Simulation summary

When rhombohedral ZnHg₂Cd₂Te₅ in R3m is calculated with r2SCAN, the E_form is -0.40 eV/atom.
When triclinic Zn₁₀S₆Te₃Se in P1 is calculated with PBEsol, the E_form is -0.65 eV/atom.
When a neutral scandium monovacancy (V(Sc)) in rhombohedral Al₂InScO₆ in R3 (40-atom cell, from the pure elements) is calculated with PBEsol, the formation energy E_f is 12.57 eV.
When orthorhombic Li₈SiGeO₈ in Amm2 is calculated with LAK (remark: doubtful), the harmonic mean of the directional hole effective masses is 3.131 mₑ.
We ran RPBE on the (0001) surface of beta-Sn3N4 in P63/m (6.9 Å film) and found that its ionization potential is 4.94 eV. Measurements on Sn3N4 (Fd-3m) find an ionisation energy of 5.9 eV (film).
When the (110) surface of tetragonal NiPtSi₂ in P4mm (6.9 Å film) is calculated with vdW-DF2 (remark: doubtful: it includes the strain energy of another functional's geometry), the surface energy γ is 0.34 J/m2.
When Cd2Mg5Hg3S8TeSe in Pm is calculated with r2SCANh, the calculated bandgap energy is 1.33 eV.
We ran LDA on Cd2AsI in P3m1 (remark: doubtful) and found that its G_Hill is 6.50 GPa, its VRH-averaged elastic modulus E is 18.27 GPa, its single-crystal elastic constant C11 is 59.62 GPa, its single-crystal elastic constant C12 is 47.00 GPa, its single-crystal elastic constant C13 is 12.66 GPa and its single-crystal elastic constant C33 is 41.67 GPa.
We ran r2SCAN on a nitrogen substitutional on oxygen (N(O)) (site 3 of 4) in monoclinic K₆Si₂O₇ in P2₁/c (1 in 14) and found that its unit-cell edge length a is 6.496 Å, its cell length b is 8.888 Å, its c-axis length is 10.85 Å, its ⟨d_NN⟩ at the dopant site is 1.730 Å and its ΔV/V (per-atom volumes) is 1.040 %.
We ran HSE06@PBE on the (110) surface of tetragonal ZnMgO₂ in P4/mmm (8.5 Å film) and found that its calculated lowest direct bandgap is 4.272 eV. When ZnMgO2 (alloy, P63mc) is measured, the band gap is 4.5 eV (film).
We ran PBE on the (010) surface of monoclinic ZrHfO₄ in Pc (15.7 Å film) and found that its EA is 3.48 eV.
When a neutral titanium interstitial (Tiᵢ) in orthorhombic Zr₂TiHfO₈ in C222 (36-atom cell) is calculated with PBEsol, the maximum atomic displacement in the host lattice is 0.589 Å.